Computed values

Cs₂AgAsI₆ (#225), under 2 GPa | HSE06@PBE | calculated smallest direct gap: 1.777 eV
ordered InSe₀.₅S₀.₅ (#187), uniaxial [11-20] strain of -0.5% | PBE+D3(BJ) | calculated smallest direct gap: 0.541 eV
Cu2S (Pn-3m) | DFT-LDA | calculated smallest direct gap: 1.327 eV; vs measured: Cu2S (γ (chalcocite), P21/c): smallest direct gap 1.83 eV (film, 300 K, transmission and reflection)
Na₂HPO₄ (#4), uniaxially strained by +1% along [010], zero transverse strain | DFT (PBEsol) | calculated smallest direct gap: 4.921 eV
Ta₃NbN₄O₄ (#8), (100) biaxial strain, ε = -1% | GLLB-SC | calculated smallest direct gap: 4.016 eV
TlNaPb₂I₆ (#123) | DFT (PBEsol) | calculated smallest direct gap: 1.266 eV
oldhamite (CaS), under 1 GPa | WC | calculated smallest direct gap: 3.461 eV; vs measured: CaS (Fm-3m) at ambient pressure: smallest direct gap 5.34 eV
La₂S₂Te (#139), under 4 GPa | DFT (PBEsol) | calculated smallest direct gap: 0.867 eV
Ca₆SnO₈ (#225) | DFT (PBEsol) | calculated smallest direct gap: 3.250 eV
WMoSe₃Te (#156), uniaxially strained by -2.25% along [11-20], zero transverse strain | GLLB-SC | calculated smallest direct gap: 1.338 eV
KLiTa2O6 (C2) | DFT (PBE) | calculated smallest direct gap: 4.413 eV
Ga₅AlAs₆ (#156) | PBE+D3(BJ) | calculated smallest direct gap: 0.262 eV
SrPbZr₂O₆ (#25), (010) biaxial strain, ε = -0.8% | HSE06 hybrid DFT | calculated smallest direct gap: 4.876 eV
ZrGeO₄ (#115) | DFT (PBE) | calculated smallest direct gap: 1.009 eV
In₈Te₃Se₃S₂ (#156), uniaxial [1-100] strain of -1.2% | PBE+D3(BJ) | calculated smallest direct gap: 0.222 eV
Rb2PbO3 (Cmcm) | HSE06@PBE | calculated smallest direct gap: 2.812 eV